Calculated properties

crystal; symmetry; system; observed; theory; remark; result
Sn3CdO4; P4mm; constrained to the MgSn3O4 lattice; -; r2SCAN+rVV10; doubtful: the gap is so narrow that the bands may be inverted; mean electron mass 0.83 electron masses
β-silicon nitride; -; +1% biaxial strain in (10-10), no Poisson relaxation; Si3N4 (amorphous): electron mass = 0.5 m_e (film, approximate value); DFT-PBEsol; -; mean electron mass 0.50 electron masses
MgAl2S2Se2; R-3m; -; -; MACE-MPA-0+D3(BJ) (machine-learned potential); -; "shear modulus (Hill average) 24.66 GPa; Young's modulus (Hill average) 63.83 GPa; elastic constant C11 96.36 GPa; elastic constant C12 37.60 GPa; elastic constant C13 24.61 GPa; elastic constant C33 98.97 GPa"
PbCdSeTe; P3m1; constrained to the CdHgSeTe lattice; -; DFT-PBEsol; -; density of states within about 0.2 eV of the Fermi level 0.065 states/eV per atom
Na4MnN2S; P4/mmm; at 6 GPa; -; DFT-r2SCAN; -; "lattice constant a 3.658 Å; lattice constant c 8.297 Å; density 3.096 g/cm³; mean distance to the nearest neighbour 2.211 Å; shortest distance from Na to its first shell of neighbours 2.342 Å; change in volume -7.939 %"
hexagonal diamond silicon; P63/mmc; under uniaxial strain of +1.2% in the [1-100] direction; unstrained Si (phase not stated): smallest direct gap = 3.4 eV (4.2 K, at the Γ point); HSE06@PBE; -; calculated smallest direct gap 1.519 eV
AlPtRhFe; Pmmm; at a pressure of 1.5 GPa; -; optB88-vdW; -; calculated band gap 0.00 eV
MnCuO2; P-1; (100) biaxial strain, ε = +2.4%; unstrained MnCuO2 (triclinic, magnetically ordered, P-1): ordered moment = 3.05 μB (powder, for Mn, earlier neutron diffraction); DFT-PBEsol; -; "hole mass (harmonic mean over directions) 1.963 m_e; largest spin moment on one atom 3.484 μB; energy relative to the unstrained cell 8.491 meV/atom; mean in-plane stress, positive in tension 5.171 GPa"
GaIn3As4; P-43m; under uniaxial strain of -0.8% in the [111] direction; -; PBE+D3; -; "energy relative to the unstrained cell 0.471 meV/atom; uniaxial stress, positive in tension -0.655 GPa"
indium monosulfide; P63/mmc; -; InS (Pnnm): volume = 23.29 Å³/atom (diffraction); r2SCAN+D3(BJ)-ATM; -; volume 26.6 Å³ per atom
SnGe3Se4; C2/m; (001) biaxial strain, ε = +0.5%; -; DFT-PBEsol; -; volume 22.8 Å³ per atom
NaSbSeTe; -; 2D sheet; -; r2SCAN+D3(BJ); -; electron affinity 4.33 eV
In3Ni2; P-3m1; (11-20) biaxial strain, ε = +1.5%; -; MACE-MPA-0 (machine-learned potential); -; "energy relative to the unstrained cell 3.997 meV/atom; mean in-plane stress, positive in tension 2.262 GPa"
Sr2TeO5; C2/c; -; -; DFT-PBEsol; -; mean electron mass 0.45 electron masses
TiWO4; Cmmm; under uniaxial strain of -0.5% in the [001] direction; -; DFT-PBE; -; volume 11.0 Å³ per atom
MoW3Te8; Pm; at a pressure of 1.5 GPa; -; PBE+D3(BJ); -; "lattice constant a 6.261 Å; lattice constant b 3.472 Å; lattice constant c 13.19 Å; density 9.660 g/cm³; mean distance to the nearest neighbour 2.733 Å; shortest distance from Te to its first shell of neighbours 2.696 Å"
Ga4InSb5; R3m; -; -; DFT-r2SCAN; -; volume 30.1 Å³ per atom
Cr5TaN6; P-6m2; at a pressure of 12 GPa; -; SCAN; -; density of states within about 0.4 eV of the Fermi level 0.627 states/eV per atom
ZrHfGe2O8; C222; -; -; CHGNet 0.3.0 (machine-learned potential); without LO-TO splitting; top optical phonon 818 cm⁻¹
hcp Pt; P63/mmc; -; Pt (Fm-3m): volume = 15.08 Å³/atom (diffraction); DFT-PBE; -; volume 15.7 Å³ per atom
TaTiBa2O6; P4/mmm; -; -; DFT-PBE; -; density of states within about 0.2 eV of the Fermi level 0.228 states/eV per atom
hafnium orthosilicate; F-43m; -; HfSiO4 (amorphous): band gap = 6.0 eV; DFT-HSE06; -; calculated band gap 6.36 eV
FePt; R-3m; -; FePt (P4/mmm): volume = 13.70 Å³/atom (diffraction); MACE-MPA-0 (machine-learned potential); -; volume 14.2 Å³ per atom
K2Se; Fm-3m; on the lattice of K2Te; -; DFT-PBE; -; static permittivity 10.0
Zn2HgCd3Te6; Cm; -; -; DFT-r2SCAN; -; volume 33.0 Å³ per atom
ScGe2SbSe5; P3m1; -; -; DFT (LDA); doubtful: it includes the strain energy of another functional's geometry; energy of formation -0.59 eV per atom
silicon dioxide; P42/mnm; constrained to the GeO2 lattice; -; GW (G0W0@PBE); -; calculated smallest direct gap 4.743 eV
Pt2Ti2SiGe; P-4m2; -; -; DFT-r2SCAN; -; lowest optical phonon at the zone centre (negative if imaginary) 114.8 cm⁻¹
Bi4P; I4/mmm; -; -; DFT-PBE; -; "lattice constant a 3.659 Å; lattice constant c 21.28 Å; density 10.10 g/cm³; mean distance to the nearest neighbour 3.206 Å"
TiPbBr6; P312; -; -; vdW-DF-C09; -; volume 31.3 Å³ per atom
SnGeSe4; P21/c; under uniaxial strain of +0.8% in the [010] direction; -; DFT-PBEsol; doubtful; density of states within about 0.4 eV of the Fermi level 0.230 states/eV per atom
NbVCa4O8; Cmmm; -; -; PBE+U; -; largest spin moment on one atom 1.760 μB